Simulation summary

Experimentally, CsYHgSe3 (Cmcm) has a volume of 30.65 Å³/atom (153 K, diffraction).
Q: What does DFT (r2SCAN) give for CsYHgSe3 in Cmcm?
A: The volume per atom is 31.9 Å³ per atom.

In experiments on Li2IrO3 (C2/m), a = 5.17, b = 8.937, c = 5.123 Å (powder XRD, on the paper's own axes).
Task: estimate the HSEsol result for alpha-Li2IrO3 in C2/m.
Answer: lattice parameter a 5.042 Å, b 8.771 Å, unit-cell edge length c 5.055 Å and β 109.21 degrees

Task: estimate the DFT (PBE) result for Cr2GaC (chromium gallium carbide) in P6_3/mmc.
Answer: E_f -0.14 eV per atom

Task: estimate the DFT (r2SCAN) result for orthorhombic perovskite barium zirconium sulfide (on the r2SCAN+D4 structure) (remark: of the electrons alone, at long wavelengths).
Answer: optical refractive index 2.87 and birefringence δ 0.0228

As measured, NiS (R3m) has a volume of 14.02 Å³/atom (diffraction).
Task: estimate the revPBE+D3 result for millerite (nickel(II) sulfide) in R3m (remark: D3 may have made this false).
Answer: volume per atom 13.2 Å³ per atom

Q: What does HSE06+D3 give for defect chalcopyrite mercury gallium selenide?
A: The volume per atom is 24.7 Å³ per atom.

As measured, LiIO3 (P63) has a static permittivity of 6.6 (for longitudinal-wave transducer element).
Q: What does B3LYP give for LiIO3 (lithium iodate) in P6_3?
A: The low-frequency dielectric constant is 7.3.

In the lab, Os (P63/mmc) shows a shear modulus of 275.2 GPa (single crystal, Hill average of measured single-crystal constants), a Young's modulus of 620 GPa (hexagonal, 298 K), a Poisson's ratio of 0.25 (hexagonal, 293 K), a C11 of 749.5 GPa (single crystal, 300 K), a C12 of 229.9 GPa (single crystal, 300 K) and a C13 of 217.8 GPa (single crystal, 300 K).
Task: estimate the HSEsol result for hexagonal close-packed osmium.
Answer: isotropic shear modulus 317 GPa, orientation-averaged Young's modulus 780 GPa, Poisson's ratio (polycrystalline average) 0.228, C11 873 GPa, C12 261 GPa and C13 261 GPa